In experiments on CuFeO2 (R-3m), the saturation moment per atom is 1.25 μB (delafossite, rhombohedral, powder, in a saturating field, 8 K, pulsed-field magnetization). DFT-r2SCAN predicts that delafossite CuFeO2 in R-3m has a net moment of 0.0 μB/atom.